When Al₂NiRh [P4/mmm] is calculated with DFT (PBEsol) (remark: without LO-TO splitting), the highest zone-center phonon frequency is 402 cm-1.
We ran EAM (force field) on Ag₂Pd₃Mg [P3̄m1] (remark: without LO-TO splitting) and found that its highest zone-center phonon frequency is 334 cm-1.
We ran hybrid DFT (HSE06) on Ti3ReNi2 [P4/mmm] (-1.5% uniaxial strain along [100]) and found that its volume is 13.8 Å³/atom.
When Zn5S4Te [I-4m2] is calculated with SevenNet-0 (machine-learned potential), the bulk modulus is 64 GPa.
When Al₂GaB₂Sb₅ [R3m] (-0.5% uniaxial strain along [0001]) is calculated with DFT (r2SCAN), the energy relative to the unstrained cell is 0.264 meV/atom and the uniaxial stress, positive in tension is -0.691 GPa.
We ran MACE-MPA-0 (machine-learned potential) on delafossite CoPdO₂ (-0.75% uniaxial strain along [1-100]) (remark: without LO-TO splitting) and found that its highest zone-center phonon frequency is 527 cm-1. In the lab, unstrained CoPdO2 (delafossite, R-3m) shows a highest zone-centre phonon of 730 cm⁻¹ (single crystal).
We ran DFT (PBEsol) on Al₅GaN₅P [P3m1] (+3% biaxial strain in the (0001) plane) and found that its density of states within about 0.4 eV of the Fermi level is 0.047 states/eV per atom, its energy relative to the unstrained cell is 19.13 meV/atom and its mean in-plane stress, positive in tension is 8.243 GPa.
When ordered Mg₀.₅Hg₀.₅Te [I4̄2d] (at 1 GPa) is calculated with DFT (PBEsol) (remark: doubtful), the mean electronic relative permittivity is 8.837 and the long-wavelength refractive index (mean over directions) is 2.973.
When InVO₃ [R3̄] is calculated with DFT (r2SCAN), the density is 6.214 g/cm³, the mean distance to the nearest neighbour is 2.023 Å, the lattice constant a is 5.271 Å, the lattice constant c is 14.24 Å and the mean distance from the In site to its 6 nearest neighbours is 2.194 Å.
When ZnTiLaGe₂ [I4̄m2] is calculated with DFT (PBEsol), the density of states within about 0.2 eV of the Fermi level is 0.805 states/eV per atom, the spin polarisation near the Fermi level is 4.08 %, the shear modulus (Hill average) is 51.72 GPa, the Young's modulus (Hill average) is 130.5 GPa, the elastic constant C11 is 150.3 GPa and the elastic constant C12 is 69.72 GPa.
We ran hybrid DFT (HSE06) on CuGeAsTe [R3m] and found that its theoretical band gap is 0.00 eV.
When TiGe₂C₃ [P6₃mc] is calculated with DD-r2SCANH, the theoretical band gap is 1.63 eV.
When Bi₃In₄Sb [P4̄3m] is calculated with DFT (r2SCAN), the theoretical band gap is 0.00 eV.
We ran PET-OMat-S (machine-learned potential) on ZrNi2Si2 [I4/mmm] and found that its formation energy is -0.82 eV/atom.
When TiHf₂N [Immm] is calculated with PET-OMat-S (machine-learned potential), the formation energy is -0.94 eV/atom.
We ran DFT (r2SCAN) on CuPt-ordered Ga₀.₅Al₀.₅As and found that its volume is 22.8 Å³/atom.
We ran hybrid DFT (HSE06) on CdRb₂O₂ [Ibam] and found that its theoretical smallest direct gap is 2.612 eV.
When ordered Na₀.₅Li₀.₅NbS₂ [P3̄m1] is calculated with hybrid DFT (HSE06), the theoretical smallest direct gap is 1.926 eV.
When Al₂InBAs₄ [R3m] is calculated with DFT (LDA), the volume is 21.3 Å³/atom.
We ran DFT (PBEsol) on NiCuPt₁₀ [Imm2] and found that its bulk modulus is 265 GPa.
We ran PET-MAD-S 1.6 (machine-learned potential) on Mo₃VTi₄C₄ [R3m] (remark: doubtful: the cell is unstable against strain in DFT) and found that its elastic constant C44 is 58.45 GPa, its Poisson's ratio (Hill average) is 0.327, its longitudinal speed of sound in a polycrystal is 6.817 km/s, its transverse speed of sound in a polycrystal is 3.458 km/s and its elastic Debye temperature is 498.4 K.
When WZn₃N₄ [I4̄2m] (-1% biaxial strain in the (100) plane) is calculated with DFT (LDA), the energy relative to the unstrained cell is 1.453 meV/atom and the mean in-plane stress, positive in tension is -1.995 GPa.
When BiSI [P3m1] is calculated with HSE06+D3(BJ), the highest zone-centre vibration of the computed cell is 251.7 cm⁻¹.
We ran HSE06+D3(BJ) on CdI2-type HfS₂ (-0.75% biaxial strain in the (0001) plane) and found that its theoretical smallest direct gap is 2.769 eV.